Simulation summary

Ba₂SeI₂ (Ibam)
functional: PBE
V/N: 48.8 A^3/atom

GeSi3 (P3m1), -2% biaxial strain in the (10-10) plane
functional: SevenNet-0 (machine-learned potential)
V/N: 20.8 A^3/atom

NbAs₂O₆ (Pbca)
functional: SevenNet-l3i5 (machine-learned potential)
V/N: 14.4 A^3/atom

Ta4CN3 (Pm-3m)
functional: PBEsol
V/N: 10.6 A^3/atom

ordered Sn₀.₁Si₀.₄Ge₀.₅ (R3m)
functional: PET-OMat-S (machine-learned potential)
V/N: 23.4 A^3/atom

SnPt2Sb2Te6 (R3m)
functional: rev-vdW-DF2
V/N: 27.6 A^3/atom

HfZr₂TiO₈ (P2), P2 ordering, 25% unlike pairs
functional: SevenNet-0+D3(BJ) (machine-learned potential)
V/N: 13.8 A^3/atom

ordered MgS₀.₅Se₀.₅ (P-4m2)
functional: PBEsol
V/N: 24.3 A^3/atom

Cu8SbAs3 (Amm2), +0.5% biaxial strain in the (010) plane
functional: PBE
V/N: 15.1 A^3/atom

ReSbBr (P-6m2)
functional: rVV10
V/N: 23.3 A^3/atom

PtNiCu₂ (C2/m), biaxial ε∥ = +1.5%, (010) plane
functional: EAM (force field)
V/N: 11.9 A^3/atom

MgO (Fm-3m), -0.8% biaxial strain in the (111) plane
functional: PET-OMat-S (machine-learned potential)
V/N: 9.5 A^3/atom
experimental value: unstrained MgO (Fm-3m): volume 9.34 Å³/atom (296 K, diffraction)

Sr2Cu3O5 (Immm), -3% biaxial strain in the (100) plane
functional: PBEsol
V/N: 11.9 A^3/atom

Zn₄S₃O (P3m1), biaxial ε∥ = -2%, (0001) plane
functional: PBE+D3(BJ)
V/N: 17.4 A^3/atom

Zn3Ga2O6 (R3m)
functional: PBEsol
V/N: 11.1 A^3/atom

Ga₄Al₂N₅P (P3m1), biaxial ε∥ = +1.2%, (0001) plane
functional: PBE
V/N: 12.9 A^3/atom